Calculated properties

Mg2GdAg in I4/mmm, under an applied pressure of 1.5 GPa | vdW-DF2 | mean atomic volume 22.8 Å3/atom
ordered Al2SiSe0.5S0.5 in P1 | r2SCAN+D3(BJ) (remark: doubtful: it includes the strain energy of another functional's geometry) | ΔEf -0.36 eV/atom
TaGe in F-43m | LDA (VWN) | theoretical VBM–CBM gap 0.00 eV
Co8Ru in I4/mmm | DFT (r2SCAN) | mass density 9.337 g/cm^3 | mean nearest-neighbor separation 2.460 Å | cell parameter a 7.551 Å | unit-cell edge length c 3.571 Å | average Ru-site bond length (12 nearest neighbors) 2.555 Å
PuSn in Fm-3m | hybrid DFT (HSE06) (remark: not the ground state) | net magnetic moment μ 2.97 μ_B/atom
CuZnO2 in P3m1, -1% uniaxial deformation along [1-100] | DFT (r2SCAN) | mean atomic volume 11.6 Å3/atom
Sn4Si3 in R3m, +1% (0001) biaxial strain | PET-OMat-S (machine-learned potential) | strain energy Es 1.696 meV per atom | direction-averaged in-plane stress σip (positive for tension) 0.943 GPa
V3Fe4 in I4/mmm, +2% (001) biaxial strain | DFT (PBEsol) (remark: doubtful) | net magnetic moment μ 0.89 μ_B/atom
CrV3P4 in Pm, +2% (001) biaxial strain | DFT (PBEsol) | theoretical VBM–CBM gap 0.00 eV
CdTaNi2 in P4/mmm | optB86b-vdW | theoretical VBM–CBM gap 0.00 eV
La4Pb2O in I4/mmm | PET-OMat-S (machine-learned potential) | mean atomic volume 30.5 Å3/atom
Cu2InGaO4 in R-3m | vdW-DF3-opt2 | electron effective mass m* 0.49 m_0
BaCa2Cu2In2 in R-3m | optPBE-vdW | ΔEf -0.26 eV/atom
WIr2Co in Cmcm | MACE-MPA-0 (machine-learned potential) (remark: without LO-TO splitting) | maximum zone-center phonon frequency (no LO-TO splitting) 240 1/cm
SrO6Br2 in C2/c | SevenNet-0 (machine-learned potential) | Hill-averaged shear modulus GH 13.51 GPa | Hill Young's modulus EH 34.54 GPa | Poisson's ratio (Voigt–Reuss–Hill average) 0.278 | longitudinal acoustic velocity (polycrystalline average) 3.473 km s⁻¹ | aggregate shear-wave velocity VS 1.926 km s⁻¹ | Debye temperature from elastic wave velocities 246.5 K
ZrVS2 in Pmma, on the lattice of ZrTiS2 | DFT (r2SCAN) | theoretical VBM–CBM gap 0.00 eV
Co3Ru4Cu5 in P3m1 | r2SCAN+rVV10 | net magnetic moment μ 0.54 μ_B/atom
CaNi2Sb2 in I4/mmm | DFT (r2SCAN) | ΔEf -0.53 eV/atom
LuMn4Cu3O12 in Im-3, fixed LuV4Cu3O12 cell | DFT (r2SCAN) | mean nearest-neighbor separation 1.961 Å | average Mn-site bond length (6 nearest neighbors) 1.927 Å
Au3Cd2AsO6 in C2/m | MACE-MPA-0 (machine-learned potential) | mean atomic volume 14.9 Å3/atom
HfMnRhFe in P4222 | SevenNet-l3i5 (machine-learned potential) | Hill-averaged shear modulus GH 34.02 GPa | Hill Young's modulus EH 95.58 GPa | highest Γ-point phonon frequency of the simulation cell 251.4 1/cm | relative energy E_rel (reference: F-43m ordering) -17.57 meV per atom | Poisson's ratio (Voigt–Reuss–Hill average) 0.405 | longitudinal acoustic velocity (polycrystalline average) 4.367 km s⁻¹
Li3NbSeTe3 in R3m | MACE-MPA-0+D3(BJ) (machine-learned potential) | Hill-averaged shear modulus GH 6.70 GPa | Hill Young's modulus EH 17.51 GPa | c11 25.73 GPa | c12 9.70 GPa | c13 11.67 GPa | c33 18.69 GPa
SeO2 in P42/mbc, -3.6% uniaxial strain along [100] | M11-L | median photon energy hν for optical transitions 7.717 eV
rocksalt titanium carbide in Fm-3m | DFT (r2SCAN) | ΔEf -1.04 eV/atom; vs experiment: formation enthalpy -184.6 kJ/mol (298 K)
UFeSe3 in Cmcm | DFT (LDA) (remark: doubtful) | mean atomic volume 17.8 Å3/atom
MnFe3CoNi3 in Imm2 | DFT (PBEsol) | net magnetic moment μ 1.43 μ_B/atom
Bi2CN2O2 in P-3m1 | G0W0+BSE | reflectivity at 589 nm 23.11 % | refractive index at a wavelength of 589 nm 2.852
Pt3Pb3Se5Te in P3m1 | DFT (LDA) | DOS within ~0.4 eV of EF 0.460 states/eV per atom
MoPt2Cd in P4/mmm, fixed CrPt2Cd cell | DFT (LDA) | DOS within ~0.4 eV of EF 0.526 states/eV per atom
Sb2AlNAs2 in P-3m1 | OFR2 | DOS within ~0.2 eV of EF 0.248 states/eV per atom
BaIrGa2 in Cmcm | DFT (r2SCAN) | mean atomic volume 23.3 Å3/atom
scandium niobate in C2/c | QSGW | theoretical Eg (direct) 6.190 eV; vs experiment: ScNbO4 (monoclinic wolframite-type, P2/c): band gap 4.8 eV (powder, UV-vis diffuse reflectance)